MoNb3S8 in Cm, #8 | PBE+D3(BJ) | a: 11.88 Å | unit-cell edge length b: 3.264 Å | length of lattice vector c: 11.32 Å | density ρ: 4.836 g/cc | avg. NN distance r_NN: 2.435 Å | conventional-cell β: 99.06 deg
In7As6Sb in I-4m2, Sn substituting for In (site 4 of 4), 7.14% Sn | r²SCAN | a: 4.387 Å | length of lattice vector c: 43.25 Å | mean distance between the dopant and its 4 nearest neighbours: 2.763 Å | relative change in mean atomic volume: 1.017 %
PtS2Te2Zr in Pm, #6 | rev-vdW-DF2 | a: 6.164 Å | unit-cell edge length b: 3.774 Å | length of lattice vector c: 6.171 Å
cesium dihydrogen phosphate in P21/m, #11 | r²SCAN | a: 4.918 Å | unit-cell edge length b: 6.295 Å | length of lattice vector c: 7.883 Å | density ρ: 3.288 g/cc | avg. NN distance r_NN: 1.467 Å | conventional-cell β: 107.9 deg; vs measured: a = 7.899, b = 6.325, c = 4.89 Å (200 K, experimental value quoted from Frazer et al., on the paper's own axes), density = 3.304 g/cm³ (298 K)
beta-tin silicon, Mn on a lattice site, 1 in every 32 substituted | GGA-PBE | a: 4.801 Å | length of lattice vector c: 2.654 Å | mean distance between the dopant and its 6 nearest neighbours: 2.500 Å | relative change in mean atomic volume: -0.364 %
AlAsGaN in P3m1, #156 | GGA-PBE | a: 3.621 Å | length of lattice vector c: 6.030 Å
Hf3SSe5 in Cm, #8 | PBE+D3(BJ) | a: 13.69 Å | unit-cell edge length b: 3.703 Å | length of lattice vector c: 8.805 Å
Al2NiRu in P4/mmm, #123 | GGA-PBEsol | a: 2.971 Å | length of lattice vector c: 5.676 Å | density ρ: 7.083 g/cc | avg. NN distance r_NN: 2.534 Å | minimum atomic pair distance r_min: 2.532 Å
Ga2Zr3 in P4/mbm, #127 | GGA-PBE | a: 7.365 Å | length of lattice vector c: 3.697 Å | density ρ: 6.841 g/cc | avg. NN distance r_NN: 2.729 Å | minimum atomic pair distance r_min: 2.581 Å; vs measured: a = 7.349, c = 3.692 Å (U3Si2 type)
AlAs2Ga2N in Imm2, #44, Sn dopant on a Ga site (next to 4 As), 1 in every 10 substituted | GGA-PBEsol | a: 3.705 Å | unit-cell edge length b: 3.831 Å | length of lattice vector c: 15.54 Å | mean distance between the dopant and its 4 nearest neighbours: 2.550 Å | relative change in mean atomic volume: 2.083 %
ordered Cd0.5Zn0.5Se in Pmc21, #26 | r²SCAN | a: 4.139 Å | unit-cell edge length b: 7.259 Å | length of lattice vector c: 6.835 Å | density ρ: 5.429 g/cc | avg. NN distance r_NN: 2.505 Å | minimum atomic pair distance r_min: 2.451 Å
LaO6Ru2Sb in R3, #146, N dopant on an O site (next to 2 Ru), with 8.33% nitrogen | GGA-PBE | a: 5.648 Å | length of lattice vector c: 13.58 Å | mean distance between the dopant and its 2 nearest neighbours: 1.786 Å | relative change in mean atomic volume: 2.535 %
Pb4SnS5 in Immm | r²SCAN | a: 4.202 Å | unit-cell edge length b: 5.947 Å | length of lattice vector c: 21.02 Å | density ρ: 7.006 g/cc | avg. NN distance r_NN: 2.955 Å | minimum atomic pair distance r_min: 2.921 Å
ordered Sn0.5Ge0.5O2 in Cmmm, #65 | GGA-PBEsol | a: 6.451 Å | unit-cell edge length b: 6.560 Å | length of lattice vector c: 3.056 Å | density ρ: 6.557 g/cc | avg. NN distance r_NN: 1.929 Å | average distance between Sn and its 6 nearest neighbours: 2.048 Å
Cl4N4SnTiZr2 in Fmm2, #42 | PBE+D3(BJ) | a: 6.982 Å | unit-cell edge length b: 8.099 Å | length of lattice vector c: 16.11 Å
ordered W0.5Mo0.5Al5 in P312, #149, Si dopant on an Al site (site 4 of 5), 1 in every 40 substituted | GGA-PBEsol | a: 4.871 Å | length of lattice vector c: 8.816 Å | mean distance between the dopant and its 12 nearest neighbours: 2.765 Å | relative change in mean atomic volume: -0.371 %